Computed values

We ran MACE-MPA-0 (machine-learned potential) on C6 Ta3 Ti2 W1 (space group P$\bar{3}$m1) (+0.5% uniaxial strain along [11-20]) and found that its volume is 10.8 Å³ per atom.

We ran WC on As4 Cu1 Hf2 (space group P$\bar{4}$m2) (remark: doubtful: it includes the strain energy of another functional's geometry) and found that its formation energy is -0.63 eV per atom.

We ran HSE06 on Au4Si2TeSe5 (space group Cm) and found that its volume is 27.3 Å³ per atom.

When Ag2 S1 Se3 Si1 Zn1 (space group Cm) is calculated with GAM, the formation energy is -0.32 eV per atom.

When O6 Sb1 Sc1 Zn2 (space group R3) is calculated with PBEsol, the bulk modulus is 184 GPa.

When WTi2Mo2C5 (space group R3m) (-1.2% biaxial strain in the (0001) plane) is calculated with r2SCAN, the density of states within about 0.2 eV of the Fermi level is 0.444 states/eV per atom, the energy relative to the unstrained cell is 5.433 meV/atom and the mean in-plane stress, positive in tension is -7.038 GPa.

We ran rVV10 on S4 V1 Zr1 (space group P$\bar{3}$m1) and found that its lowest optical phonon at the zone centre (negative if imaginary) is -155.3 cm⁻¹.

We ran PET-OMat-S (machine-learned potential) on Au4 Mn1 Nb5 (space group P4/mmm) and found that its volume is 17.2 Å³ per atom.

When Ca2 Se4 Si1 (space group P2$_{1}$/m) is calculated with r2SCAN, the formation energy is -1.49 eV per atom.

When Co1 O6 Pd1 Sr1 (space group P312) is calculated with PBEsol, the density of states within about 0.4 eV of the Fermi level is 0.623 states/eV per atom, the spin polarisation near the Fermi level is -42.80 % and the largest spin moment on one atom is 1.173 μB.

When WInO4 (space group P-3m1) (-2% biaxial strain in the (10-10) plane) is calculated with HSE06, the volume is 18.5 Å³ per atom.

We ran LC-ωPBE on Bi1 Na2 S2 Sc1 Se2 (space group P2/m) (+1.5% biaxial strain in the (001) plane, other dimensions held) and found that its onset of strong absorption (10 per μm) is 7.692 eV, its reflectance at 589 nm is 12.44 %, its refractive index at 589 nm is 2.090, its extinction coefficient at 589 nm is 0.000, its refractive index at 193 nm is 2.573 and its extinction coefficient at 193 nm is 0.000.

We ran rev-vdW-DF2 on Se8 Ta1 Ti3 (space group P$\bar{3}$m1) and found that its density of states within about 0.4 eV of the Fermi level is 0.421 states/eV per atom.

When Ba3Ni (space group Cmmm) is calculated with r2SCAN+rVV10, the volume is 47.5 Å³ per atom.

We ran PBEsol on O6 Pb1 Sr2 Zr1 (space group C2/m) and found that its bulk modulus is 141 GPa.

We ran r2SCAN on Cr2P2O7 (space group P21/c) and found that its computed band gap is 1.32 eV.

When ordered Cd$_{0.8}$Mg$_{0.2}$Se$_{0.1}$S$_{0.1}$Te$_{0.8}$ (space group P1) is calculated with r2SCAN, the longest distance from Se to its first shell of neighbours is 2.722 Å.

When Pt5 Zn1 (space group P4/mmm) is calculated with r2SCAN, the bulk modulus is 245 GPa.

We ran HSE06@PBE on Ba2 Cd1 N2 (space group I4/mmm) and found that its computed band gap is 1.14 eV.

When HfO2 (monoclinic, P21/c) is measured, the smallest direct gap is 5.61 eV (powder, 300 K, diffuse reflectance). We ran PBEsol on ferroelectric orthorhombic HfO$_{2}$ and found that its computed smallest direct gap is 4.485 eV.

When As1 N5 Sc6 (space group P31m) is calculated with mBJ, the computed band gap is 2.43 eV.

We ran HSE06 on TaRh2Al (space group P4/mmm) and found that its elastic Debye temperature is 430.6 K.

We ran HSE06 on O8 Sr1 Ti1 V2 (space group P$\bar{3}$m1) (+1.2% biaxial strain in the (11-20) plane) and found that its volume is 14.8 Å³ per atom.

We ran WC on Al3 Ge2 O14 Sr3 Ta1 (space group P321) (remark: doubtful) and found that its hole mass (harmonic mean over directions) is 2.901 m_e.